First-principles data

NiAgPt2 (space group R-3m) / EAM (force field) (remark: without LO-TO splitting) / top zone-centre optical mode 253 cm^-1
HgNa$_4$Sb$_2$ (space group R$\bar{3}$m) / WC (remark: without LO-TO splitting) / top zone-centre optical mode 206 cm^-1
C$_3$Si$_5$ (space group P$\bar{4}$3m), (001) plane strained biaxially by -1.5% / non-SCC DFTB (tight binding) (remark: without LO-TO splitting) / top zone-centre optical mode 755 cm^-1
wurtzite zinc telluride / DFT (r2SCAN) (remark: doubtful; without LO-TO splitting) / top zone-centre optical mode 180 cm^-1; vs lab value: ZnTe (zinc blende, F-43m): highest zone-centre phonon 177 cm⁻¹ (single crystal, 300 K, off-resonance Raman)